Relaxed structures from a DFT study of Se on O's site in Nb2O5 (C2/c)

They can include metastable forms and reference structures, such as a clean host or a free molecule. Learned potentials proposed many of the starting structures, and made any amorphous part.

A periodic cell (Nb48O119Se, charge +5, atomic moments summing to 0.8 μB), relaxed in r2SCAN:
168
Lattice="-12.7944 0 -0.0595 -3.5454 7.3394 -10.813 -3.5454 -7.3394 -10.813" pbc="T T T"
O -17.434 -0.328 -20.974
O -7.44 0.45 -20.247
O -10.226 -0.354 -19.626
O -12.786 0.302 -19.156
O -15.647 -0.272 -18.738
O -18.165 0.344 -18.311
O -11.743 -2.073 -18.247
Nb -10.054 -1.146 -17.752
Nb -6.228 -1.258 -17.686
Nb -16.347 1.275 -17.619
Nb -12.794 1.301 -17.609
O -14.59 2.018 -17.589
O -8.132 -0.567 -17.408
O -17.391 -2.125 -16.995
O -10.977 0.36 -16.971
O -17.488 2.775 -16.917
O -13.494 -0.257 -16.461
O -7.144 -2.745 -16.279
O -16.451 0.276 -16.088
O -9.76 -2.022 -15.992
O -9.9 2.714 -16.027
O -12.398 -2.762 -15.585
O -6.221 -0.479 -15.552
O -12.487 2.123 -15.574
Nb -8.068 -1.067 -15.315
Nb -16.925 3.826 -14.99
O -8.848 -4.423 -14.864
Nb -10.667 -3.725 -14.893
O -15.29 -1.968 -14.917
Nb -17.071 -1.26 -14.915
Nb -13.496 -1.234 -14.92
O -8.977 0.487 -14.864
Nb -10.8 1.293 -14.857
Se -6.907 2.001 -14.866
O -15.25 2.921 -14.933
Nb -13.481 3.735 -14.889
Nb -7.004 -3.945 -14.79
O -5.3 -2.822 -14.195
O -11.69 -0.333 -14.246
O -5.323 2.226 -14.198
O -11.661 4.556 -14.237
O -14.181 -4.608 -13.765
O -14.196 0.309 -13.799
O -7.838 2.87 -13.762
O -14.208 5.228 -13.751
O -7.834 -2.1 -13.729
O -17.052 -5.163 -13.413
O -10.632 -2.692 -13.389
O -17.106 -0.249 -13.406
O -17 4.674 -13.389
O -10.656 2.19 -13.3
O -13.159 -2.072 -12.887
O -13.162 2.851 -12.866
O -6.779 -4.506 -12.822
O -6.762 5.274 -12.822
O -6.779 0.363 -12.664
Nb -14.221 1.303 -12.264
O -16 1.995 -12.27
Nb -11.35 -6.071 -12.157
Nb -7.807 -6.09 -12.151
O -9.566 -5.333 -12.163
Nb -14.165 -3.624 -12.232
Nb -4.931 -3.58 -12.164
O -15.956 -2.874 -12.224
Nb -11.379 -1.186 -12.203
O -9.558 -0.46 -12.186
Nb -11.398 3.765 -12.185
O -9.562 4.453 -12.188
Nb -14.208 6.206 -12.19
Nb -4.999 1.238 -12.096
Nb -4.959 6.181 -12.145
Nb -7.788 3.837 -12.018
Nb -7.782 -1.063 -11.945
O -12.372 0.38 -11.562
O -12.385 -4.521 -11.533
O -5.966 -2.083 -11.474
O -5.995 2.818 -11.493
O -12.389 5.302 -11.534
O -14.907 -0.275 -11.153
O -14.928 -5.135 -11.052
O -14.896 4.62 -11.085
O -8.499 -2.752 -11.016
O -8.497 2.171 -11.021
O -8.537 7.045 -11.041
O -11.354 -2.161 -10.666
O -11.352 -7.034 -10.612
O -4.933 -4.604 -10.633
O -4.926 0.285 -10.556
O -11.354 2.777 -10.649
O -4.965 5.178 -10.622
O -13.86 -2.791 -10.188
O -13.873 2.066 -10.222
O -7.479 -5.265 -10.132
O -7.485 -0.371 -10.067
O -7.497 4.556 -10.136
Nb -14.879 -1.236 -9.615
Nb -12.027 1.193 -9.581
Nb -14.868 3.596 -9.576
Nb -14.923 -6.101 -9.516
Nb -5.642 -6.098 -9.492
O -10.283 -4.428 -9.459
Nb -12.062 -3.704 -9.499
Nb -8.49 -3.715 -9.474
O -10.262 0.469 -9.499
O -3.869 2.868 -9.48
Nb -5.613 3.623 -9.46
O -10.32 5.352 -9.496
Nb -12.116 6.105 -9.483
Nb -8.584 6.119 -9.473
O -3.851 -2.015 -9.426
Nb -5.623 -1.288 -9.405
Nb -8.496 1.267 -9.435
O -13.067 -0.353 -8.881
O -13.121 4.542 -8.86
O -13.117 -5.23 -8.813
O -6.67 -2.824 -8.789
O -6.679 2.102 -8.808
O -2.806 0.302 -8.395
O -2.885 5.138 -8.386
O -9.181 -2.139 -8.336
O -9.225 2.761 -8.317
O -2.838 -4.632 -8.209
O -12.059 -2.689 -7.973
O -12.064 2.158 -8.001
O -5.659 -5.19 -7.908
O -5.644 -0.29 -7.885
O -5.652 4.611 -7.922
O -14.572 -1.997 -7.558
O -14.589 2.806 -7.504
O -8.191 -4.53 -7.411
O -8.159 0.401 -7.424
Nb -12.662 -1.053 -6.916
Nb -6.358 -3.644 -6.755
Nb -2.689 -3.453 -6.811
Nb -9.117 -1.179 -6.798
O -10.923 -0.381 -6.787
Nb -2.794 1.23 -6.839
Nb -6.353 1.296 -6.755
O -4.564 1.993 -6.77
Nb -12.767 3.634 -6.841
O -11.006 4.446 -6.789
O -4.553 -3.002 -6.669
Nb -9.25 3.689 -6.729
O -13.769 0.382 -6.202
O -7.38 -2.076 -6.115
O -7.363 2.872 -6.114
O -3.508 -0.312 -5.657
O -9.94 -2.68 -5.638
O -9.902 2.174 -5.614
O -12.781 -2.1 -5.34
O -12.772 2.704 -5.279
O -6.367 0.317 -5.214
O -2.488 2.001 -4.764
O -2.533 -2.824 -4.737
O -8.872 -0.346 -4.728
O -5.295 -1.96 -4.064
Nb -7.073 -1.224 -4.055
Nb -3.529 -1.214 -4.078
O -11.671 0.418 -4.095
Nb -13.439 1.151 -4.1
Nb -9.903 1.162 -4.067
O -1.712 -0.364 -3.41
O -8.097 2.103 -3.406
O -4.228 0.326 -2.921
O -7.079 -0.266 -2.505
O -9.606 0.389 -2.042
O -12.433 -0.403 -1.389
O -2.449 0.371 -0.693

A periodic cell (Nb20O49Se, charge +4), relaxed in r2SCAN with forces of up to 0.40 eV/Å left:
70
Lattice="6.3972 -7.3394 0.0298 -7.8231 -2.4465 5.3619 -4.9713 -7.3394 -5.4214" pbc="T T T"
Nb -0.689 -13.476 -4.082
Nb -3.609 -11.117 -4.13
O -5.321 -6.951 -4.129
Nb -3.603 -6.144 -4.055
O -1.71 -15.072 -3.414
O -1.661 -10.17 -3.422
O -4.208 -9.552 -2.989
O 2.131 -11.957 -2.888
O -7.116 -10.087 -2.571
O -0.679 -12.58 -2.505
O -0.68 -7.634 -2.507
O 3.195 -9.323 -2.092
O -3.216 -6.99 -2.084
O -3.197 -11.881 -2.029
Nb -1.485 -10.922 -1.582
Nb 2.323 -10.824 -1.456
Nb -4.232 -8.533 -1.475
Nb -7.759 -8.517 -1.405
O -6.003 -7.785 -1.434
Nb -1.406 -6.107 -1.384
Nb -4.237 -13.437 -1.35
O -6.003 -12.651 -1.345
Nb 2.102 -6.219 -1.291
O 0.365 -5.363 -1.35
O 0.393 -10.481 -1.235
O -2.427 -14.333 -0.729
O -8.818 -11.873 -0.72
O -2.397 -9.442 -0.733
O 3.968 -7.004 -0.703
O -2.62 -4.609 -0.717
O -4.953 -10.07 -0.332
O 1.413 -7.756 -0.279
O -4.95 -14.958 -0.223
O 1.428 -2.774 -0.22
O -7.785 -9.514 0.141
O -1.505 -2.235 0.115
O -7.773 -14.395 0.177
O -1.245 -11.962 0.227
O -1.434 -7.049 0.163
O -3.852 -12.551 0.628
O -10.334 -10.16 0.638
O -3.948 -7.72 0.56
O -4.017 -2.876 0.642
O 2.454 -5.316 0.705
Se -5.967 -4.204 0.828
Nb -4.891 -10.951 1.24
O -6.748 -6.908 1.231
Nb -8.417 -11.032 1.294
Nb -2.104 -8.582 1.314
Nb -8.609 -6.227 1.313
O -0.406 -4.49 1.284
Nb -2.19 -3.755 1.34
O -6.663 -11.759 1.4
Nb 1.498 -8.497 1.414
O -0.325 -9.183 1.451
Nb -4.946 -6.523 1.634
O -3.113 -10.149 1.956
O -9.565 -7.739 1.966
O -3.283 -5.276 1.979
O -5.617 -9.385 2.385
O 0.737 -6.987 2.464
O -5.843 -4.745 2.549
O -2.218 -7.565 2.839
O -8.553 -5.193 2.818
O -4.651 -2.131 3.333
O -4.708 -6.986 3.503
Nb -2.778 -10.959 4.031
O -0.999 -10.236 4.037
Nb -2.782 -6.062 4.068
Nb -5.624 -3.549 4.217

A periodic cell (Nb20O49Se, charge +6), relaxed in r2SCAN with forces of up to 0.24 eV/Å left:
70
Lattice="6.3972 -7.3394 0.0298 -7.8231 -2.4465 5.3619 -4.9713 -7.3394 -5.4214" pbc="T T T"
Nb -3.651 -11.098 -4.166
Nb -0.559 -13.377 -4.101
O -5.238 -6.906 -4.084
Nb -3.525 -6.07 -4.025
O -1.593 -10.121 -3.467
O -1.629 -15.044 -3.435
O -4.155 -9.537 -3.033
O 2.211 -11.865 -2.893
O -7.127 -10.103 -2.577
O -0.651 -12.592 -2.46
O -0.62 -7.562 -2.489
O -3.18 -11.896 -2.11
O 3.189 -9.19 -2.076
O -3.136 -6.95 -2.074
Nb -1.456 -10.871 -1.698
Nb 2.341 -10.732 -1.452
Nb -4.153 -8.511 -1.514
Nb -4.205 -13.444 -1.406
O -5.959 -12.662 -1.414
Nb -7.68 -8.489 -1.392
O -5.925 -7.771 -1.431
O 0.406 -10.426 -1.296
Nb -1.356 -6.055 -1.342
O 0.43 -5.353 -1.297
Nb 2.159 -6.222 -1.15
O -2.358 -14.276 -0.755
O -2.344 -9.425 -0.771
O -8.739 -11.793 -0.712
O -2.617 -4.593 -0.708
O 4.024 -6.98 -0.647
O -4.901 -10.02 -0.344
O 1.452 -7.797 -0.275
O 1.47 -2.738 -0.251
O -4.873 -14.916 -0.214
O -1.5 -2.247 0.137
O -7.695 -14.322 0.202
O -7.703 -9.416 0.184
O -1.273 -7.1 0.176
O -1.306 -11.743 0.324
O -3.77 -7.74 0.529
O -3.834 -12.522 0.577
O -10.268 -10.098 0.643
O 2.477 -5.308 0.713
O -4.009 -2.881 0.655
Se 0.29 -11.33 0.911
O -6.633 -6.681 1.123
Nb -4.757 -10.921 1.206
O -0.426 -4.488 1.241
Nb -8.344 -10.939 1.308
O -0.162 -9.639 1.321
Nb -1.994 -8.576 1.29
Nb -8.559 -6.183 1.281
O -6.567 -11.598 1.441
Nb -2.246 -3.813 1.36
Nb 1.671 -8.454 1.479
Nb -4.893 -6.884 1.792
O -3.049 -10.105 1.943
O -9.468 -7.693 1.98
O -3.334 -5.368 2.003
O -5.396 -8.864 2.306
O 0.619 -7.125 2.437
O -5.876 -4.573 2.48
O -2.212 -7.599 2.805
O -8.573 -5.173 2.809
O -4.601 -2.079 3.345
O -4.681 -6.892 3.699
Nb -2.734 -10.97 4.078
O -0.974 -10.184 4.085
Nb -2.778 -5.982 4.064
Nb -5.604 -3.499 4.255

A periodic cell (Nb20O49Se, charge +6), relaxed in r2SCAN with forces of up to 0.51 eV/Å left:
70
Lattice="6.3972 -7.3394 0.0298 -7.8231 -2.4465 5.3619 -4.9713 -7.3394 -5.4214" pbc="T T T"
Nb -0.712 -13.645 -4.196
Nb -3.578 -11.157 -4.051
O -5.323 -6.913 -4.051
Nb -3.535 -6.135 -4.068
O -1.751 -15.077 -3.433
O -1.643 -10.202 -3.421
O -4.191 -9.498 -2.914
O 2.156 -11.977 -2.79
O -6.97 -9.986 -2.561
O -0.734 -7.65 -2.449
O -0.579 -12.681 -2.345
O -3.149 -11.842 -2.056
O 3.226 -9.354 -2.108
O -3.237 -6.961 -2.01
Nb -1.474 -10.685 -1.547
Nb -4.16 -13.432 -1.394
Nb 2.296 -10.793 -1.397
Nb -7.976 -8.666 -1.439
Nb -4.249 -8.509 -1.409
O -6.135 -7.514 -1.392
O 0.342 -5.334 -1.382
O -5.913 -12.61 -1.252
O 0.379 -10.355 -1.289
Nb -1.449 -6.084 -1.318
Nb 2.008 -6.263 -1.235
Se -6.236 -5.793 -0.84
O -2.404 -14.346 -0.732
O -8.801 -11.859 -0.7
O -2.474 -9.344 -0.665
O 3.977 -6.984 -0.648
O -2.617 -4.597 -0.639
O -5.02 -9.931 -0.253
O -4.919 -14.893 -0.173
O 1.383 -7.774 -0.224
O 1.429 -2.779 -0.17
O -1.189 -12.14 -0.103
O -1.482 -2.212 0.086
O -7.759 -9.45 0.194
O -1.399 -7.021 0.236
O -7.777 -14.377 0.321
O -10.309 -10.13 0.649
O -3.768 -12.48 0.651
O -3.969 -7.565 0.664
O 2.44 -5.324 0.736
O -4.029 -2.912 0.683
O -6.583 -6.658 0.975
O -6.708 -11.728 1.338
Nb -4.957 -10.954 1.27
Nb -8.486 -10.945 1.3
Nb -8.592 -6.141 1.313
O -0.386 -4.47 1.318
Nb -2.137 -3.662 1.326
O -0.429 -9.348 1.37
Nb 1.34 -8.704 1.402
Nb -2.162 -8.495 1.41
Nb -4.8 -6.3 1.878
O -3.155 -10.077 2.008
O -9.523 -7.666 1.988
O -3.162 -5.225 2.086
O -5.666 -9.454 2.464
O 0.715 -7.084 2.503
O -5.682 -4.584 2.451
O -8.42 -5.119 2.803
O -2.191 -7.532 2.964
O -4.666 -2.125 3.368
O -4.699 -7.012 3.573
Nb -2.735 -10.933 3.976
O -1.008 -10.183 4.117
Nb -5.699 -3.761 4.11
Nb -2.668 -6.024 4.238

A periodic cell (Nb48O119Se, charge +6), relaxed in r2SCAN with forces of up to 0.12 eV/Å left:
168
Lattice="-12.7944 0 -0.0595 -3.5454 7.3394 -10.813 -3.5454 -7.3394 -10.813" pbc="T T T"
O -17.459 -0.344 -20.97
O -7.473 0.435 -20.253
O -10.283 -0.393 -19.676
O -12.788 0.26 -19.148
O -15.672 -0.287 -18.732
O -9.103 1.974 -18.6
O -11.799 -2.131 -18.263
O -18.207 0.358 -18.244
Nb -10.133 -1.366 -17.61
O -8.277 -0.231 -17.578
Nb -16.338 1.221 -17.601
Nb -12.783 1.196 -17.593
O -14.562 1.966 -17.576
Nb -6.303 -1.259 -17.543
Se -8.386 1.471 -17.057
O -10.968 0.296 -16.963
O -17.406 -2.061 -16.933
O -17.527 2.733 -16.916
O -7.197 -2.649 -16.382
O -13.474 -0.282 -16.417
O -9.706 2.472 -16.342
O -9.964 -2.18 -16.013
O -16.361 0.278 -16.043
O -12.333 2.129 -15.574
O -12.476 -2.828 -15.544
O -6.115 -0.272 -15.509
O -8.726 0.628 -15.216
Nb -17.022 3.644 -14.986
O -8.875 -4.428 -14.851
Nb -10.683 -3.76 -14.854
Nb -7.105 -3.694 -14.864
O -15.294 -1.99 -14.876
Nb -17.054 -1.252 -14.864
Nb -13.499 -1.31 -14.891
Nb -10.735 1.166 -14.882
O -15.259 2.907 -14.947
Nb -13.474 3.686 -14.893
Nb -6.948 1.001 -14.329
O -5.302 -2.773 -14.193
O -11.638 -0.377 -14.233
O -5.287 2.064 -14.152
O -11.664 4.547 -14.23
O -14.161 0.306 -13.787
O -7.803 2.728 -13.79
O -14.224 -4.624 -13.732
O -7.806 -2.136 -13.68
O -14.2 5.167 -13.744
O -17.085 -5.182 -13.354
O -10.582 2.179 -13.404
O -17.035 4.583 -13.418
O -10.666 -2.753 -13.324
O -17.099 -0.221 -13.337
O -13.18 -2.069 -12.862
O -13.103 2.814 -12.896
O -6.776 5.233 -12.856
O -6.8 -4.522 -12.815
O -6.819 0.321 -12.63
Nb -7.863 -6.059 -12.219
O -9.619 -5.328 -12.183
Nb -14.219 -3.622 -12.21
O -16.009 -2.902 -12.201
Nb -11.351 -1.227 -12.174
O -9.575 -0.458 -12.202
Nb -14.078 1.254 -12.24
O -15.865 2.09 -12.174
Nb -7.8 3.702 -12.194
Nb -11.361 3.751 -12.189
O -9.553 4.443 -12.197
Nb -4.959 6.088 -12.218
Nb -14.222 6.157 -12.187
Nb -11.414 -6.062 -12.143
Nb -4.98 -3.656 -12.122
Nb -4.779 1.354 -12.072
Nb -7.903 -1.411 -12.008
O -12.432 -4.515 -11.513
O -5.996 -2.094 -11.464
O -12.376 0.354 -11.54
O -5.949 2.805 -11.522
O -12.391 5.26 -11.52
O -14.944 -0.256 -11.139
O -8.538 7.054 -11.065
O -14.943 -5.141 -11.003
O -8.604 -2.85 -10.974
O -8.47 2.147 -11.049
O -14.913 4.623 -11.04
O -11.338 2.718 -10.684
O -4.974 5.169 -10.651
O -11.398 -7.038 -10.606
O -4.997 -4.619 -10.565
O -11.34 -2.173 -10.621
O -4.884 0.333 -10.541
O -13.891 -2.768 -10.161
O -13.856 2.09 -10.167
O -7.492 4.519 -10.161
O -7.511 -5.296 -10.102
O -7.49 -0.409 -10.091
Nb -5.696 -6.319 -9.656
Nb -14.912 -1.179 -9.58
Nb -14.904 -6.136 -9.484
O -10.364 -4.502 -9.456
Nb -12.157 -3.673 -9.475
Nb -5.623 -1.18 -9.502
O -10.273 0.452 -9.491
Nb -12.045 1.207 -9.5
Nb -8.494 1.184 -9.496
O -3.908 2.911 -9.476
Nb -14.89 3.606 -9.525
Nb -5.678 3.627 -9.464
O -10.333 5.341 -9.502
Nb -12.107 6.076 -9.484
Nb -8.549 6.056 -9.55
Nb -8.612 -3.868 -9.388
O -3.873 -1.983 -9.43
O -13.149 -5.234 -8.796
O -6.62 -2.894 -8.832
O -13.091 -0.343 -8.848
O -6.701 2.097 -8.804
O -13.135 4.541 -8.831
O -9.157 -2.214 -8.279
O -2.826 0.328 -8.334
O -9.246 2.703 -8.329
O -2.854 5.18 -8.281
O -2.87 -4.642 -8.184
O -12.1 -2.701 -7.939
O -5.697 -0.339 -7.888
O -12.064 2.176 -7.947
O -5.589 4.662 -7.93
O -14.599 -1.99 -7.54
O -14.611 2.826 -7.461
O -8.155 -4.559 -7.44
O -8.192 0.355 -7.431
Nb -6.456 -3.405 -6.985
Nb -2.697 -3.457 -6.793
Nb -12.758 -1.089 -6.824
Nb -9.234 -1.149 -6.787
O -10.992 -0.391 -6.798
Nb -2.848 1.271 -6.768
O -4.626 1.991 -6.766
Nb -9.305 3.604 -6.751
Nb -12.804 3.675 -6.799
O -11.034 4.445 -6.775
O -4.608 -3.038 -6.684
Nb -6.407 1.266 -6.746
O -13.82 0.385 -6.158
O -7.393 -2.084 -6.07
O -7.433 2.804 -6.104
O -9.928 -2.711 -5.631
O -3.534 -0.307 -5.626
O -9.975 2.127 -5.611
O -12.86 -2.181 -5.325
O -6.402 0.299 -5.197
O -12.808 2.74 -5.245
O -2.598 -2.905 -4.742
O -8.923 -0.374 -4.735
O -2.538 2.115 -4.717
O -5.343 -1.99 -4.071
Nb -3.571 -1.27 -4.077
O -11.759 0.445 -4.097
Nb -13.547 1.19 -4.086
Nb -7.11 -1.206 -4.008
Nb -9.976 1.144 -4.046
O -1.755 -0.38 -3.413
O -8.159 2.062 -3.401
O -4.277 0.282 -2.927
O -7.102 -0.277 -2.457
O -9.643 0.357 -2.031
O -12.453 -0.46 -1.423
O -2.448 0.349 -0.702

A periodic cell (Nb20O49Se, charge +6), relaxed in r2SCAN with forces of up to 0.47 eV/Å left:
70
Lattice="6.3972 -7.3394 0.0298 -7.8231 -2.4465 5.3619 -4.9713 -7.3394 -5.4214" pbc="T T T"
Nb -0.719 -13.688 -4.278
Nb -3.538 -6.144 -4.051
Nb -3.58 -11.168 -4.049
O -5.333 -6.919 -4.021
O -1.751 -15.074 -3.413
O -1.649 -10.194 -3.395
O -4.191 -9.509 -2.895
O 2.137 -12 -2.735
O -6.963 -9.979 -2.544
O -0.56 -12.644 -2.422
O -0.74 -7.652 -2.436
O 3.222 -9.36 -2.111
O -3.14 -11.856 -2.039
O -3.25 -6.97 -1.989
Nb -1.495 -10.698 -1.541
Nb -4.175 -13.436 -1.365
Nb 2.305 -10.784 -1.363
Nb -7.992 -8.668 -1.435
Nb -4.253 -8.525 -1.389
O -6.158 -7.484 -1.358
O 0.321 -5.342 -1.365
Nb 1.989 -6.267 -1.259
Nb -1.463 -6.098 -1.298
O -5.92 -12.598 -1.238
O 0.37 -10.404 -1.249
Se -6.191 -5.747 -0.994
O -2.44 -14.379 -0.701
O -8.811 -11.861 -0.673
O -2.48 -9.354 -0.652
O 3.968 -7.009 -0.678
O -2.619 -4.6 -0.617
O -5.038 -9.933 -0.244
O 1.382 -7.778 -0.218
O 1.42 -2.787 -0.16
O -4.952 -14.881 -0.144
O -1.153 -12.245 -0.137
O -1.488 -2.225 0.092
O -7.756 -9.452 0.203
O -7.783 -14.392 0.305
O -1.401 -7.031 0.255
O -3.746 -12.477 0.641
O -10.315 -10.124 0.662
O -3.966 -7.571 0.678
O 2.437 -5.334 0.744
O -4.025 -2.907 0.702
O -6.611 -6.735 1.185
Nb -4.938 -10.99 1.26
Nb -8.473 -10.941 1.309
Nb -8.546 -6.205 1.316
O -0.387 -4.469 1.336
O -6.708 -11.738 1.355
O -0.432 -9.354 1.381
Nb 1.332 -8.692 1.412
Nb -2.166 -8.503 1.43
Nb -2.156 -3.688 1.365
Nb -4.847 -6.332 1.88
O -3.166 -10.083 2.006
O -9.544 -7.678 2.004
O -3.164 -5.224 2.118
O -5.68 -9.476 2.461
O 0.711 -7.09 2.526
O -5.664 -4.575 2.463
O -8.424 -5.128 2.79
O -2.185 -7.538 2.98
O -4.671 -2.129 3.378
O -4.702 -7.03 3.588
Nb -2.718 -10.989 3.968
O -1.011 -10.19 4.124
Nb -5.701 -3.764 4.118
Nb -2.678 -6.02 4.235

A periodic cell (Nb48O119Se, charge +6), relaxed in r2SCAN with forces of up to 0.14 eV/Å left:
168
Lattice="-12.7944 0 -0.0595 -3.5454 7.3394 -10.813 -3.5454 -7.3394 -10.813" pbc="T T T"
O -17.452 -0.332 -20.962
O -7.47 0.44 -20.239
O -10.274 -0.377 -19.669
O -12.778 0.267 -19.134
O -15.667 -0.283 -18.731
O -11.795 -2.127 -18.265
O -18.208 0.37 -18.233
Nb -10.143 -1.356 -17.605
Nb -16.33 1.22 -17.602
Nb -12.78 1.2 -17.574
O -14.556 1.977 -17.574
Nb -6.276 -1.265 -17.526
O -8.293 -0.19 -17.542
Se -8.326 1.525 -17.209
O -17.393 -2.057 -16.935
O -10.982 0.286 -16.94
O -17.512 2.741 -16.91
O -7.203 -2.626 -16.369
O -13.483 -0.273 -16.409
O -9.649 2.387 -16.378
O -9.96 -2.181 -16.014
O -16.348 0.284 -16.04
O -12.304 2.143 -15.584
O -12.47 -2.82 -15.541
O -6.093 -0.264 -15.5
O -8.748 0.56 -15.007
Nb -17.016 3.601 -14.979
Nb -7.101 -3.689 -14.858
O -15.286 -1.987 -14.871
Nb -13.495 -1.305 -14.882
Nb -17.048 -1.24 -14.851
Nb -10.69 1.139 -14.867
O -15.243 2.907 -14.948
Nb -13.444 3.672 -14.904
O -8.869 -4.423 -14.847
Nb -10.679 -3.752 -14.849
Nb -6.991 0.972 -14.328
O -5.297 -2.763 -14.191
O -11.638 -0.374 -14.218
O -11.658 4.56 -14.227
O -5.274 2.066 -14.138
O -14.157 0.314 -13.781
O -7.769 2.75 -13.792
O -14.222 -4.624 -13.726
O -7.798 -2.141 -13.659
O -14.193 5.165 -13.748
O -17.078 -5.177 -13.357
O -10.586 2.2 -13.411
O -17.017 4.576 -13.418
O -10.661 -2.745 -13.32
O -17.081 -0.221 -13.324
O -13.18 -2.068 -12.857
O -13.1 2.823 -12.893
O -6.769 5.246 -12.86
O -6.794 -4.515 -12.819
O -6.806 0.321 -12.615
Nb -7.873 -6.042 -12.235
O -9.623 -5.313 -12.194
Nb -14.217 -3.619 -12.206
O -16.006 -2.897 -12.201
Nb -11.35 -1.224 -12.164
O -9.577 -0.459 -12.165
Nb -14.072 1.265 -12.238
O -15.864 2.098 -12.175
Nb -7.786 3.711 -12.2
Nb -11.345 3.75 -12.189
O -9.545 4.45 -12.194
Nb -14.207 6.145 -12.196
Nb -4.926 6.066 -12.246
Nb -11.421 -6.057 -12.142
Nb -4.98 -3.646 -12.125
Nb -4.781 1.373 -12.086
Nb -7.894 -1.4 -11.996
O -12.431 -4.513 -11.509
O -12.372 0.36 -11.533
O -5.945 2.823 -11.519
O -12.387 5.264 -11.519
O -5.991 -2.09 -11.448
O -14.938 -0.248 -11.137
O -8.526 7.08 -11.059
O -14.941 -5.132 -10.994
O -8.594 -2.843 -10.96
O -8.464 2.155 -11.047
O -14.911 4.63 -11.034
O -11.33 2.721 -10.682
O -11.39 -7.029 -10.604
O -4.984 -4.617 -10.576
O -11.335 -2.174 -10.613
O -4.97 5.191 -10.65
O -4.881 0.347 -10.546
O -13.884 -2.765 -10.155
O -13.851 2.099 -10.162
O -7.486 4.539 -10.158
O -7.497 -5.29 -10.113
O -7.483 -0.399 -10.08
Nb -5.693 -6.349 -9.734
Nb -14.9 -1.171 -9.579
Nb -14.9 -6.13 -9.477
O -10.354 -4.5 -9.451
Nb -12.149 -3.669 -9.469
Nb -5.605 -1.154 -9.505
O -10.265 0.461 -9.482
Nb -12.039 1.206 -9.499
Nb -8.486 1.198 -9.495
O -3.906 2.927 -9.472
Nb -14.888 3.611 -9.519
Nb -5.676 3.65 -9.46
O -10.33 5.357 -9.512
Nb -12.109 6.081 -9.486
Nb -8.549 6.071 -9.548
Nb -8.602 -3.867 -9.383
O -3.862 -1.972 -9.419
O -13.146 -5.229 -8.791
O -6.61 -2.873 -8.814
O -13.08 -0.339 -8.844
O -6.697 2.115 -8.8
O -13.129 4.545 -8.828
O -9.15 -2.218 -8.271
O -2.817 0.343 -8.338
O -9.245 2.709 -8.325
O -2.847 5.191 -8.274
O -2.859 -4.638 -8.16
O -5.525 -5.32 -7.865
O -12.094 -2.695 -7.935
O -5.682 -0.324 -7.884
O -12.052 2.178 -7.943
O -5.582 4.682 -7.928
O -14.592 -1.97 -7.535
O -14.605 2.833 -7.459
O -8.129 -4.561 -7.436
O -8.181 0.36 -7.426
Nb -6.459 -3.4 -6.985
Nb -2.679 -3.433 -6.776
Nb -12.75 -1.091 -6.805
Nb -9.228 -1.141 -6.785
O -10.983 -0.387 -6.792
Nb -2.84 1.275 -6.766
O -4.616 2.001 -6.762
Nb -12.787 3.67 -6.804
O -11.025 4.454 -6.775
O -4.6 -3.058 -6.665
Nb -6.398 1.273 -6.745
Nb -9.299 3.603 -6.744
O -13.811 0.393 -6.155
O -7.38 -2.08 -6.063
O -7.429 2.81 -6.102
O -9.911 -2.708 -5.631
O -3.523 -0.311 -5.631
O -9.974 2.131 -5.61
O -12.859 -2.189 -5.323
O -6.394 0.307 -5.196
O -12.798 2.744 -5.245
O -2.59 -2.903 -4.739
O -8.914 -0.369 -4.735
O -2.534 2.124 -4.717
O -5.335 -1.987 -4.069
Nb -3.562 -1.265 -4.074
O -11.753 0.446 -4.1
Nb -13.541 1.196 -4.086
Nb -7.1 -1.196 -4.004
Nb -9.972 1.145 -4.044
O -1.747 -0.378 -3.419
O -8.159 2.069 -3.403
O -4.281 0.291 -2.938
O -7.089 -0.269 -2.452
O -9.633 0.359 -2.034
O -12.438 -0.452 -1.423
O -2.436 0.349 -0.746

A periodic cell (Nb20O49Se, charge +5, atomic moments summing to 0.8 μB), relaxed in r2SCAN with forces of up to 0.40 eV/Å left:
70
Lattice="6.3972 -7.3394 0.0298 -7.8231 -2.4465 5.3619 -4.9713 -7.3394 -5.4214" pbc="T T T"
Nb -0.707 -13.579 -4.169
Nb -3.577 -11.103 -4.078
O -5.316 -6.87 -4.082
Nb -3.524 -6.122 -4.078
O -1.729 -15.05 -3.436
O -1.649 -10.156 -3.447
O -4.178 -9.505 -2.923
O 2.167 -11.952 -2.814
O -7.043 -10.064 -2.559
O -0.718 -7.639 -2.45
O -0.572 -12.574 -2.403
O -3.126 -11.82 -2.053
O 3.222 -9.34 -2.079
O -3.22 -6.948 -2.031
Nb -1.472 -10.641 -1.548
O -6.065 -7.726 -1.5
Nb -4.131 -13.403 -1.392
Nb 2.271 -10.788 -1.404
Nb -7.895 -8.635 -1.43
Nb -4.258 -8.487 -1.42
O 0.342 -5.325 -1.378
O -5.896 -12.596 -1.27
O 0.383 -10.273 -1.328
Nb -1.448 -6.081 -1.321
Nb 2.023 -6.227 -1.238
Se -6.371 -5.748 -0.811
O -2.353 -14.308 -0.729
O -8.793 -11.833 -0.716
O -2.618 -4.592 -0.655
O -2.44 -9.318 -0.64
O 3.977 -6.954 -0.645
O -4.88 -14.879 -0.185
O -4.956 -9.965 -0.25
O 1.397 -7.733 -0.205
O 1.444 -2.748 -0.194
O -1.193 -11.978 -0.022
O -1.473 -2.186 0.114
O -7.74 -9.435 0.199
O -1.397 -7.005 0.241
O -7.761 -14.349 0.276
O -10.294 -10.106 0.648
O -3.777 -12.48 0.663
O -3.973 -7.571 0.653
O 2.458 -5.286 0.733
O -4.024 -2.895 0.666
O -6.621 -6.66 1.118
O -6.7 -11.718 1.327
Nb -4.94 -10.951 1.28
Nb -8.475 -10.938 1.297
Nb -8.586 -6.121 1.347
O -0.373 -4.462 1.299
Nb -2.135 -3.678 1.301
O -0.396 -9.315 1.403
Nb 1.387 -8.675 1.413
Nb -2.134 -8.504 1.408
Nb -4.814 -6.308 1.847
O -3.143 -10.065 2.024
O -9.513 -7.652 1.992
O -3.164 -5.232 2.06
O -5.658 -4.552 2.44
O -5.658 -9.443 2.471
O 0.742 -7.049 2.504
O -8.442 -5.1 2.837
O -2.176 -7.518 2.951
O -4.644 -2.089 3.369
O -4.69 -6.994 3.561
Nb -2.739 -10.9 4.009
O -1.001 -10.169 4.118
Nb -5.666 -3.706 4.072
Nb -2.659 -5.993 4.198
